Simulation summary

Formula	Space group	Case	Method	Remark	Volume [Å³ per atom]	measured
NaTi₂O₄	Pnma, #62	-	SevenNet-l3i5 (machine-learned potential)	-	10.8	volume 10.51 Å³/atom (diffraction)
GaAl₃P₂Sb₂	Cm, #8	+2% biaxial strain in the (001) plane	DFT-r2SCAN	-	25.2	-
Nb₈Fe	I4/mmm, #139	-	DFT-PBEsol	-	16.6	-
Y4P3Bi	Cmmm	-	DFT-PBEsol	-	23.9	-
Sc₃Y₂Ga₂N₇	R3m, #160	+1.2% biaxial strain in the (0001) plane	SevenNet-l3i5 (machine-learned potential)	-	12.2	-
Al₃B₄P₅As₂	Imm2, #44	-1.5% biaxial strain in the (010) plane	DFT-r2SCAN	-	15.4	-
CuGeF6	P-1	-	DFT-HSE06	-	12.5	-
HgZn₂SeTe₂	P3m1, #156	-	DFT-PBEsol	-	28.2	-
Ta₂MoPd₉	P4/mmm, #123	+2.4% biaxial strain in the (001) plane	MACE-MPA-0 (machine-learned potential)	-	15.9	-
N	P42/mnm	at 1 GPa	HSE06+D3	doubtful: two programs disagree under rVV10	18.1	-
Hg₂Cd₃S₄Te	R3m, #160	+0.75% biaxial strain in the (10-10) plane	Stillinger-Weber (force field)	-	26.6	-
CsRbLi₂Cd₂Te₄	C222, #21	-	MACE-MPA-0 (machine-learned potential)	-	35.1	-
KV2Br6	P-31m	spins ferromagnetic	DFT-r2SCAN	-	31.4	-
Mn₃Si	P6₃/mmc, #194	-	DFT-PBEsol	not the ground state	10.9	Mn3Si (Fm-3m): volume 11.71 Å³/atom (diffraction)
Pb3Ti2O5F4	I4/mmm	at 16 GPa	MACE-MPA-0+D3(BJ) (machine-learned potential)	-	11.7	-
K2BaIrO4	I-4m2	+2% biaxial strain in the (001) plane	MACE-MPA-0 (machine-learned potential)	-	18.7	-